Simulation summary

With PBEsol, we obtain for PdCo₂B (palladium cobalt boride) in Pnma (using the FeCo₂B cell parameters) a mean distance to the nearest neighbour of 2.001 Å and a mean distance from the Pd site to its 2 nearest neighbours of 2.124 Å.
With r²SCAN, we obtain for SnGe₁₀Si in Pm (+2.25% [001]/[010] shear strain) a mean distance to the nearest neighbour of 2.447 Å, a shortest distance from Sn to its first shell of neighbours of 2.561 Å and a longest distance from Sn to its first shell of neighbours of 2.618 Å.
Calculations on Lu₂YSc₃O₉ (lutetium yttrium scandium oxide) in P3m1 with MS2 yield a mean electron mass of 1.38 m_e.
Calculations on GeSi₃ in Pmn2₁ with PBE yield a volume of 21.2 Å³/atom.
Calculations on a two-dimensional crystal of GeSb₂Se₄ with LDA (remark: doubtful) yield an electron affinity of 5.52 eV.
Calculations on CuMnSb (copper manganese antimonide) in I-4m2 with PBEsol yield an energy of formation of 0.14 eV/atom.
With MACE-MPA-0 (machine-learned potential), we obtain for PdNi₃Ge₄ (palladium nickel germanide) in Pm a volume of 14.4 Å³/atom.
Calculations on Ga₂S₂Se in P-3m1 with HSE06+D3(BJ) yield a calculated band gap of 0.00 eV.
With rev-vdW-DF2, we obtain for SiSbBr in P3m1 (using the SiSbI cell parameters) a calculated band gap of 0.00 eV.
Calculations on Zn₂SeTe in P1 with r²SCAN (remark: doubtful: it includes the strain energy of another functional's geometry) yield an energy relative to the P3m1 order of -5.156 meV/atom.
With PBEsol, we obtain for α-lithium oxide (at 1.5 gigapascals) a calculated band gap of 5.16 eV. Experimentally, Li2O (Fm-3m) at ambient pressure has a band gap of 8.0 eV (single crystal).
Calculations on Sn₆O (tin oxide) in P-31m with PBEsol yield a density of states within about 0.2 eV of the Fermi level of 0.542 states/eV per atom, an elastic constant C11 of 52.36 GPa, an elastic constant C12 of 56.45 GPa, an elastic constant C13 of 53.78 GPa, an elastic constant C33 of 64.30 GPa and an elastic constant C44 of -0.36 GPa.
Calculations on Si2GeSn in P-4m2 with LDA yield a lowest optical phonon at the zone centre (negative if imaginary) of 72.43 cm⁻¹.
Calculations on SnPtS2Se2 in Pm (at 4 GPa) with LDA yield a volume of 19.1 Å³/atom.
Calculations on NbPS in Immm (+1.5% strain applied along the [100] axis) with PBEsol yield a volume of 15.9 Å³/atom. Measurements on unstrained NbPS (Immm) find a volume of 16.08 Å³/atom (diffraction).
Calculations on InGa2AlSb4 in Pmm2 with PBEsol yield a transverse speed of sound in a polycrystal of 2.269 km/s and an elastic Debye temperature of 241.6 K.
With PBE, we obtain for WMo₃ intermetallic in R-3m a density of states within about 0.2 eV of the Fermi level of 0.577 states/eV per atom and a mean Fermi velocity of 7.491 10⁵ m/s.
Calculations on WSiC2 in P63mc (-3% biaxial strain in the (11-20) plane, other dimensions held) with PBE yield a density of states within about 0.2 eV of the Fermi level of 0.437 states/eV per atom.
Calculations on PdNi intermetallic in P-3m1 (-2% biaxial strain parallel to (0001)) with r²SCAN yield a calculated band gap of 0.00 eV.
With LDA, we obtain for Cd₂Ga₂O₅ (cadmium gallium oxide) in P-3m1 (at 6 gigapascals) a volume of 10.6 Å³/atom.
Calculations on Al₅P₃As₂ in I-4m2 with GFN1-xTB (tight binding) yield a bulk modulus of 69 GPa.
Calculations on Ba2CrSbO6 in Fm-3m with r²SCAN yield a net moment of 0.00 μB/atom.
Calculations on Ni (nickel) in Im-3m with PBE yield a density of states within about 0.2 eV of the Fermi level of 1.612 states/eV per atom, a mean Fermi velocity of 2.779 10⁵ m/s, a spin polarisation near the Fermi level of -57.41 % and a largest spin moment on one atom of 0.545 μB. Experimentally, Ni (Fm-3m) has an ordered moment of 0.62 μB (for Ni, neutron scattering).
With PBE, we obtain for BiSnBaNaO₆ in F-43m an energy of formation of -1.47 eV/atom.